First-principles data

## B<sub>4</sub>N<sub>3</sub>P [Cm, monoclinic]
GGA-PBEsol results
formation enthalpy: -0.66 eV per atom

## GaIn<sub>2</sub>NAs<sub>2</sub> [P3m1, trigonal]
GGA-PBE results
electronic density of states near the Fermi level (within about 0.2 eV): 0.113 states/eV per atom

## InScO3 [R3m]
RPBE results
remark: doubtful
electronic density of states near the Fermi level (within about 0.2 eV): 0.070 states/eV per atom

## HfZrSiGe [Pmm2, orthorhombic]
LDA results
calculated E<sub>gap</sub>: 0.00 eV

## NbScBa<sub>2</sub>O<sub>6</sub> [Pmm2, orthorhombic]
GGA-PBE results
theoretical density: 5.843 g/cm³
mean nearest-neighbour distance: 2.156 Å
cell length a: 4.126 Å
unit-cell parameter b: 8.324 Å
cell length c: 4.208 Å
mean distance d<sub>avg</sub> of the 6 nearest atoms from the Nb site: 2.041 Å

## SnIn<sub>3</sub>Cu<sub>2</sub>Au<sub>2</sub> [Pmm2, orthorhombic], (010) plane strained biaxially by +1%
r²SCAN results
first-shell Cu bond distance (max.): 3.107 Å
strain perpendicular to the (010) plane: -1.642 %

## SnInAu<sub>4</sub> [C2, monoclinic], (001) plane strained biaxially by +1.6%
PET-MAD-S 1.6 (machine-learned potential) results
remark: doubtful
energy difference ΔE with respect to the unstrained lattice: 5.075 meV/atom
⟨σ<sub>∥</sub>⟩ (tension positive): 2.213 GPa

## WVS2Se2 [P3m1]
GGA-PBE results
remark: doubtful: it includes the strain energy of another functional's geometry
formation enthalpy: -0.76 eV per atom

## chalcopyrite AgInSe2 [I-42d]
GGA-PBE results
cell length a: 6.195 Å
cell length c: 12.07 Å
theoretical density: 5.458 g/cm³
mean nearest-neighbour distance: 2.653 Å
experiment: a = 6.102, c = 11.69 Å (chalcopyrite, 298 K), density = 5.81 g/cm³ (chalcopyrite, X-ray)

## WHfO<sub>5</sub> [Pmn2<sub>1</sub>, orthorhombic]
RPBE results
remark: doubtful
hole conductivity effective mass (directional harmonic mean): 3.885 m_e

## AlB<sub>3</sub>N<sub>3</sub>Sb [Pmm2, orthorhombic]
r2SCAN+D3(BJ) results
remark: doubtful
electronic density of states near the Fermi level (within about 0.2 eV): 0.170 states/eV per atom

## Sn2AsBr [Amm2], P = 1.5 GPa
LDA results
mean Fermi speed: 4.931 10⁵ m/s

## Sc<sub>2</sub>YN<sub>3</sub> [Immm, orthorhombic]
PET-OMat-S (machine-learned potential) results
lowest optical-branch frequency at the BZ center (negative for an imaginary mode): 144.9 cm-1

## Ni6PSn2 [P-62m]
r²SCAN results
DOS at E<sub>F</sub>: 0.254 states/eV per atom

## ZnBi2TiO6 [R3]
WC results
calculated E<sub>gap</sub>: 2.70 eV

## Pt3NiGeSi3 [Pm], at 16 GPa
r2SCAN+rVV10 results
calculated E<sub>gap</sub>: 0.00 eV

## MnCuSrAs<sub>2</sub> [I-4m2, tetragonal]
r²SCAN results
net spin moment: 0.80 μB per atom

## Zn<sub>2</sub>Cd<sub>2</sub>S<sub>3</sub>Se [P3m1, trigonal]
HSE06@PBE results
calculated E<sub>g</sub>^dir: 2.276 eV

## Al2TeSe [P3m1]
LDA results
calculated E<sub>g</sub>^dir: 1.155 eV

## rock salt NbC
GGA-PBEsol results
volume: 11.0 Å³ per atom
experiment: volume = 11.16 Å³/atom (diffraction)

## AsI<sub>3</sub> [R-3, rhombohedral]
LAK results
hole conductivity effective mass (directional harmonic mean): 1.635 m_e

## AlIn<sub>4</sub>N<sub>5</sub> [C2/m, monoclinic]
PBE+D3 results
calculated E<sub>g</sub>^dir: 0.843 eV

## Ag2Li3Cl4Br [R3m]
MACE-MPA-0 (machine-learned potential) results
remark: without LO-TO splitting
highest phonon wavenumber at q = 0 (without LO–TO splitting): 397 cm-1

## GeSiO<sub>4</sub> [Cmmm, orthorhombic], applied [001]–[010] shear of +4.5%
GGA-PBE results
remark: without LO-TO splitting
highest phonon wavenumber at q = 0 (without LO–TO splitting): 848 cm-1

## 2H-SiC [P63mc], +2% biaxial strain in the (0001) plane, other dimensions held
GFN1-xTB (tight binding) results
calculated E<sub>gap</sub>: 2.85 eV
experiment: unstrained SiC (2H, P63mc): band gap = 3.3 eV

## Mo<sub>3</sub>WS<sub>3</sub>Se<sub>5</sub> [P3m1, trigonal]
GGA-PBEsol results
calculated E<sub>gap</sub>: 0.17 eV

## SnSiO<sub>4</sub> [R-3m, rhombohedral]
HSE06@PBE results
calculated E<sub>g</sub>^dir: 4.492 eV

## ZnMnTe<sub>2</sub> [P-3m1, trigonal]
GGA-PBEsol results
remark: not the ground state; without LO-TO splitting
highest phonon wavenumber at q = 0 (without LO–TO splitting): 161 cm-1

## Ni<sub>2</sub>Hf<sub>3</sub>Si<sub>3</sub> [Cmcm, orthorhombic], (001) plane strained biaxially by +1.5%
PBE+SOC results
electronic density of states near the Fermi level (within about 0.4 eV): 0.473 states/eV per atom

## AlAg [R-3m, rhombohedral], initial structure: CuPt type
LDA results
remark: doubtful: it includes the strain energy of another functional's geometry
energy relative to the Cmmm phase: -62.93 meV/atom

## orthorhombic MgGeN2 [Pna21], -2.25% biaxial strain in the (001) plane, other dimensions held
TPSS results
calculated E<sub>gap</sub>: 2.92 eV
experiment: MgGeN2 (Pna21): band gap = 4.28 eV (film, optical transmittance)

## NbNaSeS [P-6m2, hexagonal], uniaxial strain ε = -2.25% along [0001]
HSE results
remark: doubtful: the step to a band edge, which was taken from another method's bands, may not hold here
calculated E<sub>gap</sub>: 1.12 eV